La4YLiS8 (I-4); DFT-PBEsol; mean clamped-ion dielectric constant 8.280; n_avg (long-wavelength limit, mean over directions) 2.877; ne − no 0.046
BaSrSe2O6 (R-3, rhombohedral); r²SCAN+D3(BJ)-ATM; mean clamped-ion dielectric constant 3.015; n_avg (long-wavelength limit, mean over directions) 1.736; ne − no -0.135
orthorhombic MgGeN2; DFT-PBEsol; mean clamped-ion dielectric constant 5.056; n_avg (long-wavelength limit, mean over directions) 2.249
Mg2TeSe (P4/mmm), 1 + 1 superlattice; DFT-PBEsol (remark: doubtful); mean clamped-ion dielectric constant 7.782; n_avg (long-wavelength limit, mean over directions) 2.790
Ba2Bi2S5 (C2/m, monoclinic); DFT-PBEsol; mean clamped-ion dielectric constant 9.812; n_avg (long-wavelength limit, mean over directions) 3.132
MgBe3Te4 (P-43m, cubic); DFT-r2SCAN; mean clamped-ion dielectric constant 6.371; n_avg (long-wavelength limit, mean over directions) 2.524; ne − no 0.000
In2Si2S3O3 (P1, triclinic); r²SCAN+D3(BJ)-ATM; mean clamped-ion dielectric constant 5.380; n_avg (long-wavelength limit, mean over directions) 2.320
ZnHfN2 (I-42d); DFT (LDA); mean clamped-ion dielectric constant 6.830; n_avg (long-wavelength limit, mean over directions) 2.613; ne − no 0.059
Sr3Ca3SnS8 (R-3m), -3% uniaxial strain along [11-20]; DFT-PBEsol (remark: doubtful); mean clamped-ion dielectric constant 5.162; n_avg (long-wavelength limit, mean over directions) 2.272
Mg4Zn4Se3S5 (P1); DFT-PBEsol; mean clamped-ion dielectric constant 5.307; n_avg (long-wavelength limit, mean over directions) 2.304
BaSr3I4Br4 (Pm, monoclinic); DFT-PBEsol; mean clamped-ion dielectric constant 4.386; n_avg (long-wavelength limit, mean over directions) 2.094
MgCdO2 (R3m, rhombohedral), at 4 GPa; AM05 (remark: doubtful); mean clamped-ion dielectric constant 4.605; n_avg (long-wavelength limit, mean over directions) 2.146
Sr2Bi2O7 (Imma, orthorhombic); r²SCAN+D4 (remark: doubtful); mean clamped-ion dielectric constant 4.856; n_avg (long-wavelength limit, mean over directions) 2.204
CdZn3S2Se2 (Amm2), on the lattice of MgZn3S2Se2; DFT-PBEsol (remark: doubtful); mean clamped-ion dielectric constant 6.857; n_avg (long-wavelength limit, mean over directions) 2.619
Mg4SeTe3 (I-42m, tetragonal), under biaxial strain of +0.8% in the (001) plane; r²SCAN+D4; mean clamped-ion dielectric constant 4.827; n_avg (long-wavelength limit, mean over directions) 2.197; ne − no -0.003
La4O2TeS3 (Cm, monoclinic); DFT-PBEsol (remark: doubtful); mean clamped-ion dielectric constant 7.308; n_avg (long-wavelength limit, mean over directions) 2.703
K3BrCl2F6 (C2/m); DFT-PBEsol; mean clamped-ion dielectric constant 2.126; n_avg (long-wavelength limit, mean over directions) 1.458
MgTiTeO6 (P312, trigonal); DFT (LDA); mean clamped-ion dielectric constant 4.571; n_avg (long-wavelength limit, mean over directions) 2.138; ne − no -0.410
Fr2CsHF2 (C2/m, monoclinic); DFT-PBEsol; mean clamped-ion dielectric constant 2.847; n_avg (long-wavelength limit, mean over directions) 1.687
Pt2Ge2TeS (P21); DFT-PBEsol (remark: doubtful); mean clamped-ion dielectric constant 25.50; n_avg (long-wavelength limit, mean over directions) 5.050
Be2AsN3 (Cmc21), at 10 GPa; DFT (LDA); mean clamped-ion dielectric constant 5.184; n_avg (long-wavelength limit, mean over directions) 2.277
CsNa2SbS4 (I-42m, tetragonal); SOGGA11; mean clamped-ion dielectric constant 3.387; n_avg (long-wavelength limit, mean over directions) 1.841; ne − no 0.000
PbHfO3 (R3c); DFT-PBEsol; mean clamped-ion dielectric constant 6.117; n_avg (long-wavelength limit, mean over directions) 2.473; ne − no -0.044
Rb2HfCl2I4 (C2/m, monoclinic); DFT-PBEsol; mean clamped-ion dielectric constant 4.016; n_avg (long-wavelength limit, mean over directions) 2.004
CaSc2O4 (Fd-3m, cubic); DFT-PBEsol; mean clamped-ion dielectric constant 4.114; n_avg (long-wavelength limit, mean over directions) 2.028; ne − no 0.000
BeCd3Se4 (I-42m, tetragonal); DFT-PBEsol (remark: doubtful); mean clamped-ion dielectric constant 7.395; isotropic average of the lattice thermal conductivity tensor at 300 K 5.138 W m-1 K-1; κL perpendicular to c at 300 K 5.327 W m-1 K-1; κL along the c axis at 300 K 4.760 W m-1 K-1; average lattice thermal conductivity of the isotopically pure crystal at 300 K 5.286 W m-1 K-1; n_avg (long-wavelength limit, mean over directions) 2.719
AuInTe2 (P1, triclinic), (001) biaxial strain, ε∥ = +1.6%, ε⊥ = 0; DFT-PBEsol (remark: doubtful); mean clamped-ion dielectric constant 14.88; n_avg (long-wavelength limit, mean over directions) 3.858 [experiment: AuInTe2 (amorphous): refractive index = 3.8 (film, at 650 nm)]
rhombohedral LaAlO3 (R-3c); DFT-PBEsol; mean clamped-ion dielectric constant 4.781; n_avg (long-wavelength limit, mean over directions) 2.187; ne − no -0.018 [experiment: electronic permittivity = 4.51 (perovskite, single crystal, FTIR reflectivity with factorized TO-LO fit), refractive index = 2 (at 1240 nm, spectroscopic ellipsometry)]
Li2TeS (Cm, monoclinic); DFT-r2SCAN (remark: doubtful); mean clamped-ion dielectric constant 7.070; n_avg (long-wavelength limit, mean over directions) 2.659
Rb4Pd2SeS3 (Cm, monoclinic); r²SCAN+D3(BJ); mean clamped-ion dielectric constant 5.238; n_avg (long-wavelength limit, mean over directions) 2.289
CsNaPdH2 (I4mm); DFT-r2SCAN (remark: doubtful: two programs disagree under PBEsol); mean clamped-ion dielectric constant 6.508; n_avg (long-wavelength limit, mean over directions) 2.551
CsSrGaCl6 (P312, trigonal); DFT-PBEsol; mean clamped-ion dielectric constant 2.587; n_avg (long-wavelength limit, mean over directions) 1.609; ne − no -0.070